DFT results

According to PBE0@PBE, orthorhombic TaYPb2F12 (C222) has a calculated band gap of 7.0 eV.

At the r2SCAN level, tetragonal ordered Hf0.5Zr0.5C (P4/mmm) (in the HfTiC2 lattice) shows a density of states within about 0.2 eV of the Fermi energy of 0.118 states/eV per atom, a Voigt–Reuss–Hill shear modulus of 231.8 GPa, a Young's modulus (Voigt–Reuss–Hill average) of 574.5 GPa, a C11 of 656.6 GPa, a C12 of 274.6 GPa and a C13 of 163.4 GPa.

According to MACE-MPA-0 (machine-learned potential), orthorhombic ordered Ga0.75Al0.25As (Amm2) has a frequency of the lowest Γ-point optical mode (negative values denote imaginary frequencies) of 60.09 cm-1.

At the HSE06 level, tetragonal TiZrHf2S8 (P-42m) (under 5 GPa) shows a calculated lowest direct bandgap of 1.467 eV.

At the r2SCAN+rVV10 level, tetragonal ordered Cd0.5Zn0.5Se (P-4m2) (+1% biaxial strain parallel to (001)) shows a hole effective mass (harmonic mean over directions) of 0.251 m₀.

When unstrained BaSe (NaCl structure, Fm-3m) is measured, the smallest direct gap is 3.66 eV (2 K, at X). At the GW (G0W0 from PBE) level, rock-salt BaSe (Fm-3m) (+1.6% biaxial strain in the (001) plane) shows a calculated lowest direct bandgap of 3.490 eV.

Measurements on CrN (Fm-3m) find a volume of 8.92 Å³/atom (diffraction). According to LAK, tetragonal CrN (I4/mmm) has an atomic volume of 9 A^3/atom.

According to PBE+D3(BJ), monoclinic VGaAs2I2 (Cm) has an average distance from the Ga site to its first coordination shell of 2.476 angstrom.

At the PBEsol level, CuIn2 (P-3m1) (remark: without LO-TO splitting) shows a maximum zone-center phonon frequency (no LO-TO splitting) of 180 cm-1.

At the PBE+D3(BJ) level, orthorhombic TiZrN2I2 (Pmm2) (-0.8% uniaxial strain parallel to [100]) shows an atomic volume of 22 A^3/atom.

At the PBE level, cubic NbAs (Fm-3m) shows a density of states within about 0.2 eV of the Fermi energy of 0.926 states/eV per atom.

At the LDA level, orthorhombic InBa2SbSe5 (Cmc21) (+3% biaxial strain parallel to (001)) shows a distance from barium to the furthest atom in its first coordination sphere of 3.609 angstrom and a strain along the (001) plane normal of -3.158 %.